Computed values

DFT (r2SCAN) predicts that monoclinic RbMoF4 (space group C2, no. 5) has an average volume per atom of 21.6 Å³ per atom.

DFT (r2SCAN) predicts that orthorhombic ScZrSi2 (space group Pmmn, no. 59) has an average volume per atom of 17.8 Å³ per atom.

PBE+U predicts that triclinic Cr2VO5 (space group P-1, no. 2) has an average volume per atom of 10.3 Å³ per atom.

hybrid DFT (HSE06) gives monoclinic Cd3C2Se2I4 (space group Pm, no. 6) an average volume per atom of 42.8 Å³ per atom.

hybrid DFT (HSE06) predicts that orthorhombic Ba3Fe2O7 (space group Cmcm, no. 63) has an average volume per atom of 13.8 Å³ per atom.

Experiment gives RbNbO3 (P-1) a volume of 17.24 Å³/atom (diffraction). DFT (r2SCAN) predicts that tetragonal RbNbO3 (space group P4mm, no. 99) has an average volume per atom of 16.2 Å³ per atom.

r²SCAN+D4 predicts that trigonal Bi2Te2Se (space group P-3m1, no. 164) has an average volume per atom of 33.2 Å³ per atom.

In the lab, KHgAs (P63/mmc) shows a volume of 29.24 Å³/atom (diffraction). DFT (r2SCAN) predicts that hexagonal KHgAs (space group P63/mmc, no. 194) has an average volume per atom of 29.9 Å³ per atom.

DFT (r2SCAN) predicts that triclinic CuMn5Ge2O12 (space group P1, no. 1) has an average volume per atom of 10.1 Å³ per atom.

DFT (r2SCAN) predicts that tetragonal Rh3AgZn4 (space group P4/mmm, no. 123) has an average volume per atom of 13.7 Å³ per atom.

DFT (r2SCAN) gives monoclinic BaZn2 (space group C2/m, no. 12) an average volume per atom of 26.6 Å³ per atom.

DFT (r2SCAN) predicts that NaRhSn (space group P4/nmm) has an average volume per atom of 22.6 Å³ per atom.